Simulation summary

La2ZrS5 (Pnma)
functional: DFT (r2SCAN)
a-axis length: 11.608 Å
unit cell dimension b: 8.232 Å
lattice parameter c: 7.449 Å
expt.: a = 11.478, b = 8.201, c = 7.38 Å (100 K, diffraction, on the paper's own axes)

α-Bi2O2(SeO3) (Aem2), on the r2SCAN+D4 structure
functional: DFT (r2SCAN)
high-frequency dielectric constant ε∞: 4.73

SiP2O7 (Pa-3)
functional: HSE06+D3
remark: without LO-TO splitting
top zone-centre optical mode: 1392 1/cm
expt.: highest zone-centre phonon = 1234 cm⁻¹ (cubic, polycrystal, Ag mode, Raman spectroscopy)

Mo3Sb7 (Im-3m)
functional: optB86b-vdW
mean atomic volume: 22.2 Å^3/atom

AgNbO3 (Pbcm)
functional: revTPSS
ΔHf: -1.82 eV atom⁻¹

tetragonal KN3
functional: B3LYP
total (electronic + ionic) dielectric constant: 6.2
expt.: static permittivity = 6.9

Ag2GeS3 (Cmc21)
functional: DFT-PBEsol
ΔHf: -0.23 eV atom⁻¹
expt.: formation enthalpy = -198 kJ/mol, or -0.342 eV/atom (298 K, EMF)

dwornikite (NiSO4·H2O)
functional: LAK
a-axis length: 6.870 Å
unit cell dimension b: 7.607 Å
lattice parameter c: 7.444 Å
beta: 116.95 °
expt.: a = 6.829, b = 7.605, c = 7.463 Å (monoclinic kieserite type (alpha), single crystal, 293 K, C2/c setting, single-crystal XRD, on the paper's own axes)

La3CuGeSe7 (P63)
functional: AM05
ΔHf: -1.41 eV atom⁻¹

LiGaS2 (Pna21)
functional: rVV10
mean atomic volume: 20.4 Å^3/atom
expt.: volume = 19.90 Å³/atom (diffraction)

L12 Zr3Al
functional: PBE+D3
net spin moment: 0.00 Bohr magnetons per atom

Mo2BC (Cmcm)
functional: DFT (LDA)
bulk modulus B: 353 GPa

NaYTe4O10 (P42/nbc)
functional: BLYP
a-axis length: 9.227 Å
lattice parameter c: 13.947 Å
expt.: a = 8.934, c = 13.485 Å (298 K, diffraction)

tetragonal CsAuCl3 perovskite (I4/mmm), based on the r²SCAN-rVV10 crystal structure
functional: r2SCAN0
theoretical bandgap: 1.62 eV

SrO2 (I4/mmm)
functional: DFT (r2SCAN)
theoretical min. direct gap: 3.47 eV

β-GeS2 (P21/c)
functional: revPBE+D3
mean atomic volume: 24.3 Å^3/atom
expt.: volume = 25.78 Å³/atom (diffraction)

magnesite (MgCO3) (R-3c)
functional: HSEsol, Reuss's bound, as under hydrostatic pressure
bulk modulus B: 115 GPa
expt.: bulk modulus = 114 GPa (Voigt-Reuss-Hill average of ultrasonic constants)

B2 ScAl (Pm-3m)
functional: hybrid DFT (HSE06)
mean atomic volume: 19.1 Å^3/atom

LiGaO2 (Pna21)
functional: optB86b-vdW
modulus of elasticity in shear (isotropic): 46.7 GPa
Young's modulus (isotropic average): 120 GPa
isotropic transverse contraction ratio: 0.281
elastic tensor component C11: 169 GPa
elastic tensor component C12: 70.7 GPa
elastic tensor component C13: 53.6 GPa

fluorite-type LaH2 (Fm-3m)
functional: SCAN
a-axis length: 5.656 Å
expt.: a = 5.663 Å (fluorite)

LaNiC2 (Amm2)
functional: r2SCAN0
θD: 506 K
expt.: Debye temperature = 445 K (orthorhombic Amm2, calorimetric, low-temperature specific heat)

monoclinic CsH2PO4 (P21/m)
functional: vdW-DF2
ΔHf: -1.84 eV atom⁻¹
expt.: formation enthalpy = -374 kcal/mol (298 K)

AlCl3 (C2/m)
functional: DFT-PBE
ΔHf: -1.55 eV atom⁻¹
expt.: formation enthalpy = -1.82 eV/atom (monoclinic, 298.15 K)

fluorite-type TbO2, 4f electrons treated as valence
functional: B3LYP
spin contribution to the Tb magnetic moment: 6.52 μ_B
expt.: ordered moment = 6.25 μB (for Tb)

Cr (Im-3m)
functional: r2SCAN0
theoretical bandgap: 0.48 eV
expt.: band gap = 0 eV (bcc, a metal, no gap)

Heusler Co2MnSi
functional: B3LYP
mean atomic volume: 11.3 Å^3/atom
expt.: volume = 11.09 Å³/atom (diffraction)

Re3B (Cmcm)
functional: BEEF-vdW
a-axis length: 2.910 Å
unit cell dimension b: 9.395 Å
lattice parameter c: 7.337 Å
expt.: a = 2.89, b = 9.313, c = 7.258 Å (diffraction, on the paper's own axes)

double perovskite Sr2AlNbO6
functional: HSEsol
a-axis length: 7.714 Å
expt.: a = 7.786 Å (experimental cell edge)

NaBa4Sb3O12 (Im-3m)
functional: r2SCAN+D3
a-axis length: 8.269 Å
expt.: a = 8.278 Å (298 K, diffraction)

TlBiTe2 (R-3m), based on the r²SCAN-rVV10 crystal structure
functional: CAM-B3LYP
theoretical bandgap: 2.66 eV

zincblende BeS (F-43m)
functional: hybrid DFT (HSE06)
ΔHf: -1.19 eV atom⁻¹
expt.: formation enthalpy = -56 kcal/mol (zincblende, 298.15 K, solution calorimetry)

L12 FeNi3
functional: r2SCAN+D3
ΔHf: -0.13 eV atom⁻¹